Ti3Ta3Al2C4 (P3m1), Ag substituting for Ti (site 3 of 3), 8.33% Ag by DFT-r2SCAN => unit-cell edge length a 3.105 Å, lattice parameter c 18.82 Å, mean distance between the dopant and its 3 nearest neighbours 2.509 Å, change in average atomic volume 0.633 %
GeSb2Se2Te2 (R3m) by rev-vdW-DF2 => unit-cell edge length a 4.146 Å, lattice parameter c 40.16 Å, volumetric mass density 6.077 g/cm^3, mean nearest-neighbour (NN) spacing 2.883 Å, average spacing between neighboring layers 13.39 Å
ClHOTi (Pmm2, no. 25), S_Cl, 12.5% S by DFT-PBE => unit-cell edge length a 3.056 Å, lattice parameter b 3.061 Å, lattice parameter c 5.525 Å, mean distance between the dopant and its 4 nearest neighbours 2.285 Å, change in average atomic volume -0.439 %
Pd3Au2CuSn6 (P-3m1), Ga substituting for Au, 16.7% Ga by DFT-PBE => unit-cell edge length a 4.225 Å, lattice parameter c 16.63 Å, mean distance between the dopant and its 8 nearest neighbours 2.869 Å, change in average atomic volume 0.175 %
TaMoSSe3 (P3m1) by PBE+D3(BJ) => unit-cell edge length a 3.323 Å, lattice parameter c 12.48 Å
Ti3Ta2Si3 (Ama2) by DFT-r2SCAN => unit-cell edge length a 5.161 Å, lattice parameter b 7.482 Å, lattice parameter c 12.95 Å
iridium platinum germanide IrPtGe2 (Pmc2_1, no. 26) by DFT-PBE => unit-cell edge length a 3.718 Å, lattice parameter b 6.273 Å, lattice parameter c 5.601 Å, volumetric mass density 13.54 g/cm^3, mean nearest-neighbour (NN) spacing 2.490 Å, closest atom–atom distance 2.489 Å
ThCr2Si2-type As2BaRu2 by DFT-PBE => unit-cell edge length a 4.196 Å, lattice parameter c 12.32 Å; vs observed: a = 4.152, c = 12.25 Å (ThCr2Si2-type tetragonal, 300 K, powder XRD)